Calculated properties

Within HSE06@PBE, orthorhombic lead aluminum niobium oxide (Pb₂AlNbO₆) (space group Pmm2, No. 25) (ε_biax = -0.75% in the (001) plane) is found to have a calculated smallest direct gap of 2.883 eV.

A freestanding sheet of tin selenide (SnSe) was studied in DFT-PBE, where its calculated smallest direct gap equals 0.772 eV.

Within GW (G₀W₀@PBEsol), orthorhombic magnesium zinc oxide (MgZn₃O₄) (space group Amm2, No. 38) (uniaxially strained by -3.6% along [010]) is found to have a calculated smallest direct gap of 2.476 eV. Measurements on Mg0.25Zn0.75O (alloy, wurtzite, P63mc) find a band gap of 3.8 eV (film, 300 K, optical absorption).

Within DFT-PBE, Mg3B2Se6 (space group Pnnm) is found to have a calculated smallest direct gap of 1.426 eV.

Na2Cu2TeO6 (space group C2/m) was studied in PBE0, where its calculated smallest direct gap equals 4.593 eV and its largest spin moment on one atom equals 0.736 μB.

SnO2 (space group P42/nmc) was studied in GW (G₀W₀@PBE), where its calculated smallest direct gap equals 1.530 eV. Experiment gives SnO2 (P42/mnm) a band gap of 3.5 eV (approximate).

Au2GeS3 (space group Fdd2) was studied in PBE0@PBE, where its calculated smallest direct gap equals 2.025 eV.

MoSeTe (space group P63mc) (+1.6% biaxial strain in the (0001) plane) was studied in PBE+D3(BJ), where its calculated smallest direct gap equals 1.153 eV.

Within hybrid DFT (HSE06), cubic lead zirconium hafnium oxide (Pb₂ZrHfO₆) (space group Fm-3m, No. 225) (keeping the Pb₂ZrTiO₆ lattice) is found to have a calculated smallest direct gap of 3.480 eV.

Cs6OCl4 (space group R-3c) (on the lattice of Cs6OBr4) was studied in DFT (LDA), where its calculated smallest direct gap equals 1.987 eV.

rhombohedral Cd₅S₃Se₂ (space group R3m, No. 160) (ε_biax = -1% in the (0001) plane) was studied in optB86b-vdW, where its calculated smallest direct gap equals 0.580 eV.

Within HSE06@PBE, monoclinic Al₂In₂PAs₃ (space group Cm, No. 8) is found to have a calculated smallest direct gap of 1.588 eV.

Within PBE0@PBE, orthorhombic GeSi₂ (space group Imma, No. 74) (under an applied pressure of 4.5 GPa) is found to have a calculated smallest direct gap of 2.116 eV.

Within DFT-PBE, beta-Y2Si2O7 (space group C2/m) (+0.5% uniaxial strain along [010]) is found to have a calculated smallest direct gap of 4.850 eV.

trigonal Mg₃As₂ (ε_biax = +1% in the (10-10) plane) was studied in HSE06@PBE, where its calculated smallest direct gap equals 1.641 eV. Experimentally, unstrained Mg3As2 (cubic, Ia-3) has a band gap of 2.6 eV.

cubic Mg₂Si was studied in GW (G₀W₀@PBE), where its calculated smallest direct gap equals 2.375 eV. In the lab, it shows a smallest direct gap of 2.17 eV (roughly, at 77 K, by reflectivity).